First-principles data

With PET-OMAD-S (machine-learned potential), we obtain for ScYN₂ (#160) a bulk modulus B of 126 GPa. Calculations on fcc Ir with PBEsol+SOC yield an atomic volume of 14.1 Å3/atom. As measured, Ir (Fm-3m) has a volume of 14.15 Å³/atom (diffraction). Calculations on Al₂NP (#26) with DFT (PBEsol) yield a harmonic mean of the directional hole effective masses of 0.441 m₀, a G_VRH of 63.81 GPa, a Hill Young's modulus E_H of 164.1 GPa, a Poisson's ratio from the Hill-averaged bulk and shear moduli of 0.286 and a Vickers hardness (empirical model) of 9.635 GPa. Calculations on 3C-Ag (biaxial ε_∥ = -1.5%, (001) plane) with r2SCAN meta-GGA yield a ρ_0λ within the basal plane of 8.453 10⁻¹⁶ Ω m², a ρ × λ parallel to the c axis of 8.367 10⁻¹⁶ Ω m², a strain energy of 1.871 meV atom⁻¹ and a mean biaxial stress (tension positive) of -1.444 GPa. With DFT (PBEsol), we obtain for delta′-NbN (under an applied pressure of 4 GPa) an a-axis lattice constant of 2.948 Å, a length of lattice vector c of 5.486 Å, a ρ of 8.603 g/cm3, an average nearest-neighbor distance ⟨d_NN⟩ of 2.186 Å, a shortest Nb nearest-neighbour distance of 2.186 Å and a longest Nb bond length in the first coordination shell of 2.186 Å. Experiment gives NbN (phase not stated) at ambient pressure a density of 8470 kg/m³. Experiment gives NbN (δ', P63/mmc) at ambient pressure a = 2.97, c = 5.55 Å. Calculations on bcc Li (under an applied pressure of 3 GPa) with DFT (PBE) yield a bulk modulus B of 23 GPa. When Li (Im-3m) at ambient pressure is measured, the bulk modulus is 11.6 GPa (300 K). With DFT (PBEsol), we obtain for AuGa2 (Fm-3m) a ρ of 9.915 g/cm3, an average nearest-neighbor distance ⟨d_NN⟩ of 2.635 Å, an a-axis lattice constant of 6.085 Å and an avg. NN distance at the Ga site (4 neighbors) of 2.635 Å. In the lab, it shows a = 6.075 Å (fluorite type). With PET-MAD-S 1.6 (machine-learned potential), we obtain for beta-Sn (#141) (under an applied pressure of 2 GPa) an atomic volume of 26.5 Å3/atom. In the lab, Sn (I41/amd) at ambient pressure shows a volume of 27.05 Å³/atom (diffraction). With DFT-LDA, we obtain for zinc-blende BAs (biaxial ε_∥ = +1.2%, (110) plane) a computed bandgap energy of 1.10 eV. In the lab, unstrained BAs (zincblende, F-43m) shows a band gap of 1.83 eV (single crystal, UV-Vis transmission). Calculations on w-BN (#186) (biaxial ε_∥ = -1.6%, (112̄0) plane) with HSE06@PBE yield a computed minimum direct band gap of 9.921 eV. Experimentally, BN (hexagonal (layered), P63/mmc) has a smallest direct gap of 6.42 eV (film, 300 K, photocurrent excitation spectroscopy). With MACE-MPA-0+D3(BJ) (machine-learned potential), we obtain for YAlN₂ (#156) (biaxial ε_∥ = +1.5%, (0001) plane) a strain energy of 3.659 meV atom⁻¹ and a mean biaxial stress (tension positive) of 2.594 GPa. With r2SCAN meta-GGA, we obtain for Cu₂MoRu (#123) a c13 of 179.8 GPa, a c33 of 268.7 GPa, a c44 of 127.7 GPa, a direction-averaged Drude plasma frequency of 5.998 eV, an ω_p (basal plane) of 7.119 eV and a free-carrier plasma energy in the c direction of 2.564 eV.